Computed values

Within linear response in r2SCAN, Zr6N5 (C2/m) is found to have an electron-phonon coupling constant of 0.58.

Within linear response in r2SCAN, Y3Ni2Be2Si4 (Immm) (spin-orbit: if heavy) is found to have an electron-phonon coupling constant of 0.31.

Within linear response in r2SCAN, Be3TiN3 (P63/mmc) (spin-orbit: if heavy) is found to have an electron-phonon coupling constant of 0.65.

TiVC2 (Pmmn) was studied in linear response in PBEsol, where its electron-phonon coupling constant equals 0.62.

Within linear response in r2SCAN, Ca3Rh5In (P-3m1) (spin-orbit: if heavy) is found to have an electron-phonon coupling constant of 0.34.

As measured, MgB2 (P6/mmm) has an electron–phonon coupling constant of 0.89 (polycrystal, 87.7% dense, by McMillan's formula, McMillan formula with Tc = 39 K). AlB2-type MgB2 (P6/mmm) was studied in linear response in r2SCAN, where its electron-phonon coupling constant equals 0.67.

Within linear response in r2SCAN, TiAlB4 (P6/mmm) is found to have an electron-phonon coupling constant of 0.31.

Within linear response in r2SCAN, InAs2Se2 (R-3m) (spin-orbit: if heavy) is found to have an electron-phonon coupling constant of 0.65.